How well do first-principles methods describe SmI3·9H2O (Pmmn)?

Volume
- calculated, HSE06+D3: 12.76 Å³/atom
- expt.: 13.13 Å³/atom (diffraction)